DFT results

rutile VO2 [P42/mnm, tetragonal], (100) face, t_film = 11.3 Å by PBE => electron work function 5.63 eV [experimental value: VO2 (P21/c): work function = 4.81 eV]
CdHgSTe [P3m1], (11-20) surface, 4.4 Å film by RPBE => ionization potential (IP) 5.40 eV
Ta3N5 [Cmcm, orthorhombic], (001) face, t_film = 10.2 Å by PBEsol => conduction band minimum below the vacuum level 3.61 eV
CoNiSi4 [R-3m, rhombohedral], neutral Ni self-interstitial, 24-atom supercell, referenced to the pure elements by PET-OMat-S (machine-learned potential) => defect formation energy 0.27 eV
BaSrSbVO6 [Pm, monoclinic] by PBEsol => formation energy -2.31 eV per atom
CdI2-type TiTe2 by LDA => mean density of states in a window of roughly ±0.2 eV centred on EF 0.514 states/eV per atom, mean Fermi speed 3.999 10⁵ m/s
WMoSe4 [Pmma, orthorhombic], ultrathin sheet, layer count 2 by optB88-vdW => computed electronic band gap 1.21 eV [experimental value: Mo0.5W0.5Se2 (monolayer, P63/mmc): optical gap = 1.57 eV (monolayer, 300 K, photoluminescence)]
In4AlGaN6 [Cm, monoclinic] by r2SCAN+D3(BJ)-ATM => compression modulus 161 GPa
InGaBi2 [R-3m, rhombohedral], (11-20) face, t_film = 4.3 Å by WC (remark: doubtful) => mean density of states in a window of roughly ±0.2 eV centred on EF 0.540 states/eV per atom
MgZnTe2 [R3m, rhombohedral], (11-20) face, t_film = 8.8 Å by HSEsol => computed smallest valence-to-conduction band gap at the same k-point 2.916 eV
TaSnS2Se2 [P2/m, monoclinic], ultrathin sheet, 1 ML by PBE+D3(BJ) => formation energy -0.57 eV per atom
WMo2S3Se3 [Cm, monoclinic] by PBE+D3(BJ) => computed largest Eg near the Fermi energy 0.772 eV, computed HOMO-LUMO energy gap ΔEHL 0.772 eV
TiNbGe4 [F222], (110) surface, 6.5 Å film by LDA => electron work function 4.61 eV
ε-ZrH2 [I4/mmm], O substituting for H, 1 in 32 by PBEsol => mean density of states in a window of roughly ±0.4 eV centred on EF 0.264 states/eV per atom
KMo2AgC2 [P-6m2, hexagonal], neutral missing C atom, 24-atom supercell, referenced to the pure elements by PET-MAD-S 1.6 (machine-learned potential) => defect formation energy 1.12 eV
molybdomenite (PbSeO3), ultrathin sheet, layer count 3 by LDA => average electron effective mass 0.49 m_0
ZrV2O6H2 [P-3m1, trigonal] by PBEsol (remark: doubtful: it includes the strain energy of another functional's geometry) => formation energy -2.06 eV per atom
HfMoN2 [P3m1, trigonal], neutral missing Hf atom, 36-atom supercell, referenced to the pure elements by r2SCAN => defect formation energy 0.08 eV
In3Se2S [Cm, monoclinic], ultrathin sheet, layer count 2 by PBE+D3(BJ) => conduction band minimum below the vacuum level 4.62 eV
WSSe [R3m, rhombohedral], ultrathin sheet, layer count 2 by SCAN (remark: doubtful) => ionization potential (IP) 4.52 eV
CdMg3SeTe2S [Pmm2, orthorhombic] by PET-MAD-S 1.6 (machine-learned potential) => average volume per atom 29.2 Å3/atom
rock-salt BaO, (110) face, t_film = 7.8 Å by MACE-MPA-0 (machine-learned potential) => surface energy per unit area 0.58 J/m2
rammelsbergite (NiAs2) [Pnnm] by PBEsol => mean density of states in a window of roughly ±0.4 eV centred on EF 0.364 states/eV per atom
Ge3Si7 [Cm], Bi substituting for Ge (site 1 of 3), 1 in 9 by PBE => cell length a 13.14 Å, cell length b 3.949 Å, unit-cell parameter c 9.686 Å, avg. dopant–NN distance (4 neighbors) 2.684 Å, volume change per atom 1.951 %